DFT results

* CaTl₂Si₂ (P4mm): DFT-PBEsol ΔE_f 0.23 eV per atom
* LaNi₂ (P6/mmm): DFT-PBEsol (remark: without LO-TO splitting) highest optical phonon frequency at Γ 248 1/cm
* Zr₃S₂Se₄ (C2/m): r2SCAN+D3(BJ)-ATM volume 25.0 Å^3/atom
* Ga3P2As (P3m1): DFT-PBE volume 22.2 Å^3/atom
* CdSnO₂ (P4/nmm), at 0.5 GPa: rVV10 volume 16.8 Å^3/atom
* BaCaYTaO₆ (F4̄3m): DFT-PBE volume 15.0 Å^3/atom
* ordered Al₀.₈Ga₀.₂N (R3m): PET-MAD-S 1.6+D3(BJ) (machine-learned potential) lowest optical-branch frequency at the BZ center (negative for an imaginary mode) 116.0 1/cm
* NaLi2H3 (P-3m1): DFT-PBEsol (remark: without LO-TO splitting) highest optical phonon frequency at Γ 1002 1/cm
* wurtzite GaAs (P63mc): DFT-PBEsol nearest-neighbor distance averaged over all atoms 2.449 Å, lattice parameter along the a axis 3.991 Å, c-axis lattice parameter 6.578 Å, avg. NN distance at the As site (4 neighbors) 2.452 Å; vs expt.: a = 3.989, c = 6.564 Å (powder)
* Co₂NiCu (I4/mmm): DFT-PBEsol ΔE_f 0.11 eV per atom
* Pb₆SnS₇ (R3̄), -1% uniaxial strain along [11-20]: DFT-PBEsol volume 25.3 Å^3/atom
* ScInGa₂O₆ (R3): MACE-MPA-0 (machine-learned potential) (remark: without LO-TO splitting) highest optical phonon frequency at Γ 613 1/cm
* β-PbO₂: DFT-PBE ΔE_f -0.83 eV per atom; vs expt.: formation enthalpy -277.4 kJ/mol (tetragonal, 298 K)
* SiC (R3̄m): DFT-PBE elastic stiffness constant C33 486.2 GPa, elastic stiffness constant C44 119.5 GPa, Poisson's ratio (Voigt–Reuss–Hill average) 0.170, polycrystalline longitudinal sound velocity 11.63 km s⁻¹, polycrystalline transverse sound velocity 7.333 km s⁻¹, θ_D from elastic constants 1077 K; vs expt.: SiC (P63mc): longitudinal speed of sound 12.13 km/s (ceramic, pressureless sintered Enhanced Hexoloy, residual porosity, density 3.156 g/cm3, ultrasonic); SiC (phase not stated): Poisson's ratio 0.16 (ceramic, hot-pressed), transverse speed of sound 7220 m/s, or 7.22 km/s (ceramic, sintered, high density plate, ultrasound), Debye temperature 1200 K (298 K)
* ordered AlP₀.₅Sb₀.₅ (R3m), on the lattice of Al2AsSb: DFT-PBE lowest optical-branch frequency at the BZ center (negative for an imaginary mode) 80.30 1/cm
* In₄Ga₃AlN₈ (Pm): DFT-PBE shortest bond length from In to its first coordination sphere 2.111 Å, distance from In to its farthest first-shell neighbor 2.239 Å